Computed values

* NbRuNiAl (I-4m2): r2SCAN+rVV10 cell volume per atom 13.9 Å^3/atom
* KBaSb (P63/mmc): AM05 cell volume per atom 38.2 Å^3/atom
* Ag2AlGaS4 (I-4): SevenNet-l3i5+D3(BJ) (machine-learned potential) cell volume per atom 21.1 Å^3/atom
* Ta2Ti3Ru7 (P3m1): DFT (PBEsol) cell volume per atom 15.1 Å^3/atom
* HfTi3Ir2Al16 (I4mm): hybrid DFT (HSE06) cell volume per atom 16.2 Å^3/atom
* YbCuBi (P63mc): DFT (r2SCAN) cell volume per atom 23.1 Å^3/atom
* LaNi2Zn5 (Immm): DFT (PBEsol) cell volume per atom 15.8 Å^3/atom
* TiSnGe2O8 (Immm): rigid-ion Morse (force field) cell volume per atom 10.3 Å^3/atom
* Pd4Au5 (I4/mmm): EAM (force field) cell volume per atom 16.0 Å^3/atom
* ScAgGe (P-6m2): PET-OMAD-S (machine-learned potential) cell volume per atom 18.1 Å^3/atom
* Zr3PdNiCuAl3 (P-6): DFT (PBEsol) cell volume per atom 16.4 Å^3/atom
* IrCu (C2/m): PET-OMat-S (machine-learned potential) cell volume per atom 13.4 Å^3/atom
* BaIrNiSi2 (I-4m2): MACE-MPA-0 (machine-learned potential) cell volume per atom 20.5 Å^3/atom
* InAl2P2As (Imm2): SOGGA cell volume per atom 22.6 Å^3/atom
* Sm2O2S (P-3m1): DFT (PBEsol) cell volume per atom 17.0 Å^3/atom [experiment: volume 17.64 Å³/atom (diffraction)]
* Sn4Se4S (Cm): MACE-MPA-0 (machine-learned potential) cell volume per atom 27.4 Å^3/atom
* MgPt2Ni (I4/mmm): DFT (r2SCAN) cell volume per atom 14.2 Å^3/atom
* Sc5GeSeS4 (C2/m): HSE12s cell volume per atom 20.2 Å^3/atom
* Ba2CdAsBi (Cmc21): DFT (PBEsol) cell volume per atom 34.7 Å^3/atom
* Ba2AlGa3Se8 (Pm): PET-MAD-S 1.6 (machine-learned potential) cell volume per atom 29.3 Å^3/atom
* NbVMo3 (Cmcm): PET-MAD-S 1.6 (machine-learned potential) cell volume per atom 15.7 Å^3/atom
* TiRuPtSn (Imm2): DFT (PBEsol) cell volume per atom 15.6 Å^3/atom
* TlF (Pmmn): hybrid DFT (HSE06) cell volume per atom 26.3 Å^3/atom [experiment: TlF (Pma2): volume 20.52 Å³/atom (diffraction)]
* ZnSe (R3m): DFT (r2SCAN) cell volume per atom 22.7 Å^3/atom [experiment: ZnSe (F-43m): volume 22.76 Å³/atom (diffraction)]
* SrAuSbTe3 (P21/m): hybrid DFT (HSE06) cell volume per atom 31.7 Å^3/atom
* Hf2NbC3 (P-3m1): DFT (PBEsol) cell volume per atom 11.8 Å^3/atom
* Mg4SnTe5 (Imm2): PET-OMat-S (machine-learned potential) cell volume per atom 36.7 Å^3/atom
* MgCd3Te4 (P-43m): PBEsol+D3(BJ) cell volume per atom 33.3 Å^3/atom
* Hf5ZrP2As2 (Amm2): hybrid DFT (HSE06) cell volume per atom 19.5 Å^3/atom
* Ag4Zn4Al3GaTe12 (P1): PET-OMat-S (machine-learned potential) cell volume per atom 30.9 Å^3/atom
* LaCrF6 (Fm-3m): DFT (PBEsol) cell volume per atom 18.7 Å^3/atom
* CdZnO2 (C2/m): DFT (r2SCAN) cell volume per atom 11.4 Å^3/atom